Simulation summary

Compound  Symmetry  Functional  Remark  Formation energy [eV atom⁻¹]  experiment
tetragonal AuAlS<sub>2</sub>  I4/mcm, #140  DFT-HSE06  -  -0.6  -
tetragonal Ti<sub>2</sub>Ga  I4/mmm, #139  DFT-HSE06  doubtful: it includes the strain energy of another functional's geometry  -0.4  Ti2Ga (P63/mmc): formation enthalpy -117 kJ/mol (give or take 0.015, by high-temperature direct synthesis calorimetry)
Hf4Te3Se  C2  optB86b-vdW  doubtful: it includes the strain energy of another functional's geometry  -0.8  -
tetragonal BaCd<sub>2</sub>AgGe  I4mm, #107  vdW-DF-C09  doubtful: it includes the strain energy of another functional's geometry  -0.4  -
cubic Hf<sub>3</sub>TaCN<sub>3</sub>  Pm-3m, #221  DFT-r2SCAN  -  -1.6  -
ScInTe3  Cmc21  HSE06+D3(BJ)  -  -0.9  -
monoclinic Cu<sub>2</sub>ZnSiO<sub>4</sub>  C2/m, #12  DFT-r2SCAN  -  -1.6  -
triclinic Al<sub>4</sub>S<sub>4</sub>BrClI<sub>2</sub>  P1, #1  rVV10  -  -1.2  -
cubic BaLa<sub>2</sub>O<sub>4</sub>  Fd-3m, #227  DFT-HSE06  -  -3.3  -
rhombohedral Ge<sub>2</sub>Bi<sub>2</sub>STe<sub>4</sub>  R3m, #160  DFT-r2SCAN  doubtful: it includes the strain energy of another functional's geometry  -0.1  -
rhombohedral Cd<sub>3</sub>Al<sub>2</sub>Te<sub>6</sub>  R3, #146  r2SCAN+D4  doubtful: it includes the strain energy of another functional's geometry  -0.5  -
tetragonal NaAlS<sub>2</sub>  I-4m2, #119  DFT-HSE06  -  -1.3  -
AgPSe  Pnma  DFT-r2SCAN  -  -0.1  -
RbCl  P63/mmc  DFT-PBEsol  -  -2.0  RbCl (Fm-3m): formation enthalpy -430.5 kJ/mol (298 K, thermochemical table)
LiIrTe2  P-3m1  RPA@r2SCAN  -  -0.6  -
CdBiO2I  I4mm  DFT-HSE06  -  -1.0  -
triclinic HfTi<sub>3</sub>Se<sub>8</sub>  P1, #1  rVV10  doubtful: it includes the strain energy of another functional's geometry  -0.9  -
orthorhombic CaCuC<sub>2</sub>  Amm2, #38  r2SCAN+rVV10  -  0.0  -
rhombohedral YZnPS  R-3m, #166  PET-OMAD-S+D3(BJ) (machine-learned potential)  -  -1.2  -
cubic Ba<sub>2</sub>IrNiO<sub>6</sub>  Fm-3m, #225  TM  doubtful: it includes the strain energy of another functional's geometry  -1.8  -
monoclinic LaY<sub>2</sub>CuO<sub>6</sub>  Pm, #6  MS-PBEl  -  -2.7  -
PdPt5Cu2  I4/mmm  DFT-HSE06  -  -0.2  -
rhombohedral CaCd<sub>2</sub>ZnTe<sub>4</sub>  R3m, #160  SG4  doubtful: it includes the strain energy of another functional's geometry  -0.5  -
LaYSe3  Fdd2  DFT-HSE06  -  -2.2  -